Simulation summary

## Pb2GaVO6 in P4/mmm
DFT-PBE results
remark: doubtful
average DOS within approximately ±0.2 eV of the Fermi level: 0.045 states/eV per atom

## WMo6 in Fmmm, +1.5% biaxial strain in the (001) plane
DFT-PBEsol results
volume: 15.7 Å³/atom

## Mn₂Fe₃ in Fmmm, (001) plane strained biaxially by -2.4%
MACE-MPA-0 (machine-learned potential) results
volume: 10.7 Å³/atom

## Mn6InGaC2 in P4/mmm, +3% biaxial strain in the (001) plane
DFT-PBE results
remark: doubtful
strain energy E_s: 17.28 meV/atom

## In₂Ga₂AlAs₅ in R3m, R3m chemical order, 21% hetero-pairs
DFT-r2SCAN results
volume: 25.0 Å³/atom

## MgZnO₂ in R3̄m
DFT (LDA) results
volume: 9.2 Å³/atom

## Sc₂RuBiO₆ in R3, (0001) plane strained biaxially by +1.5%
DFT-r2SCAN results
average DOS within approximately ±0.2 eV of the Fermi level: 0.449 states/eV per atom
spin polarization P close to the Fermi level: -99.98 %
largest local magnetic moment (spin contribution): 0.826 μ_B

## Ca₂SSe in P6̄m2
PBE+D3 results
volume: 29.9 Å³/atom

## Be₃CoO₄ in I4̄2m
DFT-PBE results
net magnetization: 0.38 Bohr magnetons per atom

## KRbFe4As4 in Cmmm
SevenNet-l3i5 (machine-learned potential) results
remark: without LO-TO splitting
highest optical phonon frequency at Γ: 276 cm^-1

## AgBC in P6₃/mmc
BLYP results
remark: doubtful: it relaxed to a cell whose proportions differ from the given one's by over 8%
E_form: 0.24 eV per atom

## Cs₂RbI₃ in I4/mmm
SevenNet-l3i5 (machine-learned potential) results
frequency of the lowest Γ-point optical mode (negative values denote imaginary frequencies): 11.71 cm^-1

## Mn in Fmmm, under 5 GPa
PET-OMat-S (machine-learned potential) results
volume: 10.8 Å³/atom
lab value: Mn (I-43m) at ambient pressure: volume 12.20 Å³/atom (diffraction)

## Na₃V₄O₈ in Pmmn
DFT-r2SCAN results
largest local magnetic moment (spin contribution): 1.730 μ_B

## IrCo2NiGe4 in P4/mmm
DFT-PBEsol results
crystallographic density D_x: 10.82 g cm⁻³
mean NN distance: 2.515 Å
a: 2.918 Å
unit-cell edge length c: 11.88 Å
average Ge-site bond length (14 nearest neighbors): 2.712 Å

## In₂GeSiO₇ in Cm
DFT-PBEsol results
a: 6.590 Å
unit-cell edge length b: 8.767 Å
unit-cell edge length c: 4.846 Å
crystallographic density D_x: 5.365 g cm⁻³
mean NN distance: 1.762 Å
conventional-cell β: 102.0 degrees

## InAlO₃ in P6₃/mmc, (101̄0) plane strained biaxially by +2%
DFT-r2SCAN results
remark: without LO-TO splitting
highest optical phonon frequency at Γ: 739 cm^-1

## γ-GaSe in R3m, +3% biaxial strain in (0001), no Poisson relaxation
PET-OMat-S+D3(BJ) (machine-learned potential) results
strain energy E_s: 14.89 meV/atom
average in-plane stress (σ_xx + σ_yy)/2 (tensile > 0): 3.057 GPa

## MgSb2O6 in P42/mnm, +3% biaxial strain in the (001) plane
PET-OMat-S+D3(BJ) (machine-learned potential) results
volume: 11.9 Å³/atom
lab value: unstrained MgSb2O6 (P42/mnm): volume 10.97 Å³/atom (diffraction)

## Pb4C3Ge in Amm2
PET-MAD-S 1.6 (machine-learned potential) results
frequency of the lowest Γ-point optical mode (negative values denote imaginary frequencies): 35.73 cm^-1

## As₂Te₃, two-dimensional structure, -0.75% uniaxial strain along the shortest lattice vector
DFT-PBEsol results
strain energy E_s: 0.560 meV/atom
2D uniaxial stress σ (positive in tension): -0.500 N/m

## AlN, two-dimensional structure
DFT-PBEsol results
conduction band minimum below the vacuum level: 2.44 eV

## Cd2Zn2S3Se in P3m1
MACE-MPA-0 (machine-learned potential) results
bulk modulus B_0: 55 GPa

## Ba₃Cd₂Sb₄ in C2/m, uniaxial [010] strain of +2%
DFT-PBE results
strain energy E_s: 1.565 meV/atom
uniaxial stress (tension positive): 0.730 GPa

## SrRuN₂ in P4/nmm
PET-MAD-S 1.6 (machine-learned potential) results
remark: without LO-TO splitting
highest optical phonon frequency at Γ: 735 cm^-1

## clinocervantite (SbO₂)
PBE+D3(BJ) results
calculated minimum direct band gap: 2.398 eV
lab value: SbO2 (Pna21): band gap 3.26 eV (powder, UV-vis absorption at room temperature)

## cubic BN
PBE0 results
calculated minimum direct band gap: 11.32 eV
lab value: BN (hexagonal (layered), P63/mmc): smallest direct gap 6.42 eV (film, 300 K, photocurrent excitation spectroscopy)

## WMoS₄ in Pm, (001) plane strained biaxially by +2.25%
DFT-PBE results
calculated minimum direct band gap: 1.404 eV
lab value: unstrained WMoS4 (alloy, P63/mmc): smallest direct gap 1.92 eV (80 K, reflectance)

## ScInO₃ in R3c
DFT (LDA) results
volume: 11.9 Å³/atom

## Sr3FeN3 in P63/m
DFT-PBEsol results
crystallographic density D_x: 4.648 g cm⁻³
mean NN distance: 2.115 Å
a: 7.525 Å
unit-cell edge length c: 5.256 Å
average Sr-site bond length (6 nearest neighbors): 2.745 Å

## HfSi₂O₆ in C2, (001) plane strained biaxially by +1.6%
SCAN results
m_e*: 0.54 m_e

## Sc2LaAlO6 in R3
DFT-r2SCAN results
G_Hill: 72.06 GPa
E_VRH: 189.4 GPa
stiffness matrix element C11: 299.3 GPa
stiffness matrix element C12: 134.4 GPa
stiffness matrix element C13: 103.7 GPa